DFT results

Within HSE06, a SnAuAs(11-20) slab (P3m1, No. 156) (7.8 Å film) is found to have a calculated band-gap energy of 0.00 eV.

Within HSE06, a ZnNi2Sc2(010) slab (Immm, No. 71) (5.1 Å film) is found to have a calculated band-gap energy of 0.00 eV.

an Al4PAs2Sb(100) slab (I-42m, No. 121) (5.7 Å film) was studied in HSE06, where its calculated band-gap energy equals 1.02 eV.

A 2D slab of Th2S2SeH2 (R-3m, No. 166) (2 layers) was studied in HSE06+D3(BJ), where its calculated band-gap energy equals 3.58 eV.

CuNiSrSi (R3m, No. 160) was studied in optPBE-vdW, where its calculated band-gap energy equals 0.00 eV.

a WTa(110) slab (Fd-3m, No. 227) (4.5 Å film) was studied in HSE06, where its calculated band-gap energy equals 0.00 eV.

Within r2SCAN+SOC, an InZnHf2(110) slab (P4/mmm, No. 123) (4.3 Å film) is found to have a calculated band-gap energy of 0.00 eV.

Within HSE06, a (001)-oriented surface of LuVO4 (lutetium orthovanadate) (P2/c, No. 13) (5.1 Å film) is found to have a calculated band-gap energy of 4.54 eV. When bulk LuVO4 (I41/amd) is measured, the band gap is 3.79 eV (normal-incidence reflectance maximum).